Simulation summary

NaAl2S3I (No. 8); PET-OMat-S (machine-learned potential); enthalpy of formation -1.10 eV atom⁻¹
Ni3CuAl3 (R3m); SevenNet-0 (machine-learned potential); enthalpy of formation -0.15 eV atom⁻¹
Ti2Nb2C3 (No. 166); DFT-HSE06; enthalpy of formation -0.77 eV atom⁻¹
NaTbO2 (No. 74); SevenNet-0 (machine-learned potential); enthalpy of formation -2.73 eV atom⁻¹
CaCuO2 (No. 59); optB88-vdW (remark: doubtful: it relaxed to a cell whose proportions differ from the given one's by over 8%); enthalpy of formation -1.97 eV atom⁻¹
RhCu7 (No. 225); DFT (LDA); enthalpy of formation 0.02 eV atom⁻¹
Sr2PdAl (No. 160); MS2 (remark: doubtful: it includes the strain energy of another functional's geometry); enthalpy of formation -0.43 eV atom⁻¹
Ti2Si2MoC5 (No. 156); PET-OMat-S (machine-learned potential); enthalpy of formation 0.04 eV atom⁻¹
Ta2MoAl8Ni (No. 156); SOGGA (remark: doubtful: it includes the strain energy of another functional's geometry); enthalpy of formation -0.24 eV atom⁻¹
CrPt9Ag2 (No. 123); DFT-r2SCAN (remark: doubtful); enthalpy of formation -0.11 eV atom⁻¹
RuO3 (R-3c); DFT-PBEsol; enthalpy of formation -0.80 eV atom⁻¹
La4TiTeSe2 (No. 139); SevenNet-0 (machine-learned potential); enthalpy of formation -1.02 eV atom⁻¹
barium zirconate (No. 140); MACE-MPA-0 (machine-learned potential); enthalpy of formation -3.38 eV atom⁻¹ [experiment: BaZrO3 (Pm-3m): formation enthalpy -1779.5 kJ/mol (298 K)]
Ca2RhZnO6 (No. 12); DFT-r2SCAN; enthalpy of formation -1.92 eV atom⁻¹
TaIrAgAl (F-43m); MACE-MPA-0 (machine-learned potential); enthalpy of formation -0.22 eV atom⁻¹
Ir2NiSn (P4/mmm); DFT (LDA); enthalpy of formation -0.02 eV atom⁻¹
SrLaZn2Si2 (C2/c); N12 (remark: doubtful: it includes the strain energy of another functional's geometry); enthalpy of formation -0.48 eV atom⁻¹
Cd4ZnHgTe6 (P1); DFT-HSE06; enthalpy of formation -0.53 eV atom⁻¹
NbSn4 (No. 121); DFT (LDA) (remark: doubtful: it includes the strain energy of another functional's geometry); enthalpy of formation -0.03 eV atom⁻¹
ThBi (No. 74); MACE-MPA-0 (machine-learned potential); enthalpy of formation -0.35 eV atom⁻¹
Eu6Pt2Au (No. 162); PET-OMat-S (machine-learned potential); enthalpy of formation -0.68 eV atom⁻¹
TaVPd10 (C2/m); BEEF-vdW; enthalpy of formation -0.28 eV atom⁻¹
Cu2NiSn (No. 129); PET-OMat-S (machine-learned potential); enthalpy of formation -0.05 eV atom⁻¹ [experiment: Cu2NiSn (alloy, Fm-3m): formation enthalpy -56.39 kJ/mol, or -0.1461 eV/atom (298 K, tin solution drop calorimetry)]
Al6In2N (No. 225); DFT-HSE06 (remark: doubtful: it includes the strain energy of another functional's geometry); enthalpy of formation 0.13 eV atom⁻¹
Fe7Ni3 (No. 12); MACE-MPA-0 (machine-learned potential); enthalpy of formation 0.03 eV atom⁻¹
Mg4Sn2S3Te3 (No. 156); DFT-r2SCAN; enthalpy of formation -0.91 eV atom⁻¹
CrCu3 (No. 139); SevenNet-l3i5 (machine-learned potential) (remark: not the ground state); enthalpy of formation 0.21 eV atom⁻¹
HfPo (No. 194); rev-vdW-DF2; enthalpy of formation 0.04 eV atom⁻¹
Mn3FePd2 (No. 123); PET-OMat-S (machine-learned potential) (remark: doubtful: it relaxed to a cell whose proportions differ from the given one's by over 8%); enthalpy of formation -0.06 eV atom⁻¹
LuInS3 (No. 36); DFT (LDA); enthalpy of formation -1.37 eV atom⁻¹
Ba2Ga3Al4Ge (No. 115); rMS-RPBEl (remark: doubtful: it includes the strain energy of another functional's geometry); enthalpy of formation -0.37 eV atom⁻¹
ZrTiVN3 (No. 164), P-3m1 chemical order, 0% hetero-pairs; rSCAN (remark: doubtful: it includes the strain energy of another functional's geometry); enthalpy of formation -1.65 eV atom⁻¹